Computed values

| Crystal | Symmetry | Case | Functional | ΔH_f [eV atom⁻¹] | experimental value |
|---|---|---|---|---|---|
| LiPdAu2O4 | P2/m | no spin | r2SCAN | -0.62 | - |
| Sc4BiS2 | #63 | - | r²SCAN+rVV10 | -1.52 | - |
| Zr5Pb3Te | #193 | - | r2SCAN | -0.49 | - |
| BaAs2S4 | #14 | - | r²SCAN+rVV10 | -0.90 | - |
| WMnPt6 | P4/mmm | - | r2SCAN | -0.35 | - |
| Mn4FeSn3 | #162 | - | r2SCAN | 0.07 | - |
| MnP-type CrP | - | without spin polarization | r2SCAN | -0.43 | CrP (Pnma): formation enthalpy -124 kJ/mol (give or take 0.044, at 298 K, by chemical transport) |
| Fe3NiP2 | #26 | - | r2SCAN | -0.32 | - |
| MnFe4Ge | Cmmm | - | r2SCAN | 0.01 | - |
| V6Ni16Si7 G-phase | - | - | r2SCAN | -0.50 | - |
| CdAl4As4S | #8 | - | r2SCAN | -0.67 | - |
| Mn5Co6Ga | Immm | - | r2SCAN | -0.15 | - |
| BaLa2ZnS5 | #140 | - | HSE06 | -2.10 | - |
| BaW2TeO9 | #4 | - | r2SCAN | -2.28 | - |
| Sr24CeHf5O36 | #147 | - | r²SCAN0 | -3.19 | - |
| Pd4S | #114 | - | OFR2 | -0.19 | formation enthalpy -68 kJ/mol, or -0.14 eV/atom (298 K, thermochemical tables) |